Compound  Space group  System  Theory  Remark  Result  expt.
EuNiSnGe2  I4mm  lattice parameters set to CaNiSnGe2 values  GGA-PBEsol  -  density of electronic states g(E) within roughly 0.2 eV on either side of the Fermi level 0.639 states/eV per atom; spin polarization P close to the Fermi level 47.68 %; maximum local spin moment 6.526 μB  -
C12H10Cl2HgN2O4  P-1  at 1 GPa  HSE06+D3(BJ)  doubtful  CBM effective mass 3.46 mₑ  -
KCl3  R-3m  -  vdW-DF-cx  -  average volume per atom 38.0 Å^3/atom  -
VMoB3  C2/m  -  GGA-PBEsol  -  average volume per atom 8.7 Å^3/atom  -
Ta6NiAl  Pm-3  -  r2SCAN+rVV10  -  density of electronic states g(E) within roughly 0.2 eV on either side of the Fermi level 1.268 states/eV per atom  -
W2Co3Ni3  R32  -  EAM (force field)  without LO-TO splitting  ω_max(Γ) 340 cm^-1  -
Ta4WMo3  C2/m  -  r²SCAN  -  formation energy from the elements -0.17 eV/atom  -
Ga4BSbAs4  Imm2  -  PET-OMAD-S (machine-learned potential)  -  B_0 70 GPa  -
Cs2Rb2HgSb2  R-3m  +1% biaxial strain in the (0001) plane  r²SCAN  -  harmonic mean of the directional hole effective masses 1.293 mₑ; strain energy per atom 0.651 meV per atom; mean in-plane stress σ_∥ (positive = tensile) 0.212 GPa  -
AgHg2GaSe2S2  P1  lattice parameters set to AgHg2InSe2S2 values  B1WC  -  calculated direct gap E_g,dir 0.711 eV  -
In2AlN3  I4/mmm  -  GGA-PBEsol  -  average volume per atom 11.3 Å^3/atom  -
Pb2SnTiO6  P4/mmm  -  r²SCAN  -  calculated energy gap 2.20 eV  -
SrAgAl3Ga3  P4mm  -0.5% biaxial strain in the (100) plane  PET-OMAD-S (machine-learned potential)  -  average volume per atom 19.9 Å^3/atom  -
BiVSe4  Pnna  lattice parameters set to BiTaSe4 values  HSE06  -  magnetization M 0.03 μB/atom  -
V3GaC  Pm-3m  lattice parameters set to Ti3GaC values  MS-B86bl  -  density of electronic states g(E) within roughly 0.2 eV on either side of the Fermi level 0.767 states/eV per atom; spin polarization P close to the Fermi level 36.98 %; maximum local spin moment 1.372 μB  -
SiSb  R3m  -  HSE12  -  calculated energy gap 0.72 eV  -
Mn6FeGaC2  Fm-3m  -  GGA-PBEsol  -  density of electronic states g(E) within roughly 0.2 eV on either side of the Fermi level 0.883 states/eV per atom; spin polarization P close to the Fermi level 19.19 %; maximum local spin moment 3.145 μB  -
SnCl3Br  Pmn2_1  under 1 GPa  HSE06+D3  -  calculated direct gap E_g,dir 4.378 eV; harmonic mean of the directional hole effective masses 1.873 mₑ  -
TaPdHg2  P4/mmm  -  PET-OMat-S (machine-learned potential)  -  lowest zone-centre optic mode frequency (negative when imaginary) -51.07 cm^-1  -
L10 CoPt  -  [001] axis strained uniaxially by +0.5%  HSE06  -  magnetization M 1.25 μB/atom  unstrained CoPt (P4/mmm): net moment 1.2 μB/atom
La6MoO12  R-3  -  HSE06  -  calculated energy gap 3.92 eV  -
CuTePSe  R3m  -  r²SCAN  -  length of lattice vector a 4.343 Å; lattice parameter c 17.80 Å; theoretical density 5.160 g/cm³; nearest-neighbor distance averaged over all atoms 2.444 Å  -
NiPd3InBi  P3m1  -  GGA-PBEsol  -  density of electronic states g(E) within roughly 0.2 eV on either side of the Fermi level 0.578 states/eV per atom  -
LiBC4N4  P-43m  -  AM05  -  calculated direct gap E_g,dir 6.514 eV  -
Mg3Ni2In2  R-3m  -  GGA-PBEsol  -  formation energy from the elements -0.18 eV/atom  -
Nb3B4  Immm  +3% shear, axes [010] and [100]  GGA-PBEsol  -  density of electronic states g(E) within roughly 0.2 eV on either side of the Fermi level 0.287 states/eV per atom; strain energy per atom 7.533 meV per atom; stress in shear 7.847 GPa  -
SrNb2O5  Cmmm  -  HISS  -  density of electronic states g(E) within roughly 0.4 eV on either side of the Fermi level 0.127 states/eV per atom  -
Ne  Im-3m  +1% biaxial strain in the (001) plane  rVV10  -  CBM effective mass 0.75 mₑ  unstrained Ne (solid, Fm-3m): electron mass 0.5 m_e (from Wannier series of Xe impurity, impurity exciton spectra)
C9H11ClN2O  P-1  under 1.5 GPa  rVV10  doubtful  harmonic mean of the directional hole effective masses 1.673 mₑ  -
LaAgSeSO8  P3m1  +2.4% (0001) biaxial strain  HSE06  -  length of lattice vector a 5.504 Å; lattice parameter c 7.491 Å; theoretical density 4.105 g/cm³; nearest-neighbor distance averaged over all atoms 1.714 Å; min. S–1NN distance 1.468 Å; longest S–neighbour distance in the first coordination sphere 1.473 Å  -
Hf4SnSe8Te2  P3m1  -  rev-vdW-DF2  -  average volume per atom 26.2 Å^3/atom  -
Ga3Al5Sb7As  R3m  -  r²SCAN  -  formation energy from the elements -0.27 eV/atom  -